chrome carbide (Pnma, #62) was studied in BEEF-vdW, where its heat of formation equals -0.1 eV atom⁻¹. Experimentally, it has a formation enthalpy of -87.8 kJ/mol, or -0.182 eV/atom (orthorhombic, 298 K). sellaite (magnesium fluoride) was studied in PBEsol, where its volume equals 11 Å³/atom. As measured, it has a volume of 10.88 Å³/atom (diffraction). Within vdW-DF3-opt2, chromium(III) oxychloride (Pmmn, #59) is found to have a spin magnetic moment of Cr of 2.34 Bohr magnetons. Within PBE+D3, wakefieldite (cerium vanadate) is found to have a rigidity modulus μ of the isotropic aggregate of 40.9 GPa, a Young's modulus (isotropic average) of 109 GPa, an aggregate Poisson's ratio of 0.336, a C11 of 202 GPa, a C12 of 29.3 GPa and a C13 of 72.3 GPa. CaTa₄O₁₁ (P6₃22, #182) was studied in PBE, where its heat of formation equals -2.9 eV atom⁻¹. half-Heusler titanium cobalt antimonide was studied in PBE+D3, where its spin magnetic moment of Ti equals 0.00 Bohr magnetons and its spin magnetic moment of Co equals 0.00 Bohr magnetons. cubic magnesium germanide was studied in r²SCAN, where its lattice constant a equals 6.354 Å. In experiments on it, a = 6.38 Å (antifluorite, 298 K). MnI2 (P-3m1) was studied in vdW-DF-cx, where its lattice constant a equals 4.073 Å and its c lattice constant equals 6.746 Å. Experimentally, MnI2 (P-3m1) has a = 4.16, c = 6.82 Å (CdI2 type). copper metaborate (I4̄2d, #122) was studied in r²SCAN+rVV10, with HSE06's ε∞, where its static relative permittivity equals 6. When it is measured, the static permittivity is 5.3 (tetragonal, ceramic, 293 K, terahertz time domain spectroscopy). MnGeAs2 (I-42d) was studied in SCAN, where its volume equals 23 Å³/atom. CaC2-type barium carbide was studied in r²SCANh, where its calculated minimum direct band gap equals 3.38 eV. inverse spinel iron orthotitanate (Imma, #74) was studied in optB88-vdW, where its heat of formation equals -2.1 eV atom⁻¹. Experimentally, Fe2TiO4 (ulvöspinel, Fd-3m) has a formation enthalpy of -1497.5 kJ/mol (298 K). Cs₂CdGe₃S₈ (P2₁2₁2₁, #19) was studied in vdW-DF-cx, where its lattice constant a equals 7.400 Å, its unit-cell parameter b equals 12.268 Å and its c lattice constant equals 17.079 Å. Experiment gives Cs2CdGe3S8 (P212121) a = 7.419, b = 12.51, c = 17.084 Å (293 K, diffraction, on the paper's own axes). rutile-type manganese(II) fluoride was studied in HSEsol (remark: in its own antiferromagnetic order), where its magnetic moment per atom equals 0.0 μB per atom. Fe2P-type Pt₂Ge was studied in OFR2, where its lattice constant a equals 6.731 Å and its c lattice constant equals 3.510 Å. As measured, Pt2Ge (P-62m) has a = 6.683, c = 3.527 Å (Fe2P type). CrB-type ZrPd was studied in r²SCAN+rVV10, where its volume equals 19 Å³/atom. rock-salt rubidium iodide was studied in PBE, where its heat of formation equals -1.5 eV atom⁻¹. Experiment gives it a formation enthalpy of -328 kJ/mol (298 K). Within PBEsol, sigma-Ta2Al (P42/mnm) is found to have a heat of formation of -0.2 eV atom⁻¹. In the lab, it shows a formation enthalpy of -34.2 kJ/mol, or -0.118 eV/atom (298 K, Knudsen effusion mass spectrometry). zircon erbium orthovanadate was studied in HSE06, where its bulk elastic modulus equals 145 GPa. As measured, it has a bulk modulus of 136 GPa (from Brillouin-scattering elastic constants). ErCl3 (C2/m) was studied in vdW-DF2, where its lattice constant a equals 6.941 Å, its unit-cell parameter b equals 11.969 Å, its c lattice constant equals 6.457 Å and its lattice parameter β equals 111.01 degrees. Within HSE06 with spin-orbit coupling, K₃Cu₃Th₂S₇ (Cmcm, #63) (on the r2SCAN structure) is found to have a calculated band gap of 2.3 eV. In experiments on K3Cu3Th2S7 (Cmcm), the optical gap is 2.49 eV (at an unstated temperature, by optical spectroscopy). Cs₂Ag₂TiS₄ (P4₂/mcm, #132) was studied in PBE0, where its lattice constant a equals 6.095 Å and its c lattice constant equals 13.851 Å. Experimentally, Cs2Ag2TiS4 (P42/mcm) has a = 6.024, c = 13.566 Å (153 K, diffraction). Ag5SbS4 (Cmc21) was studied in HSE06, where its calculated band gap equals 1.6 eV. In experiments on it, the band gap is 1.62 eV (stephanite, powder, diffuse reflectance spectroscopy). L21 Co₂MnSn was studied in revPBE+D3, where its volume equals 13 Å³/atom. In experiments on Co2MnSn (Fm-3m), the volume is 13.57 Å³/atom (diffraction).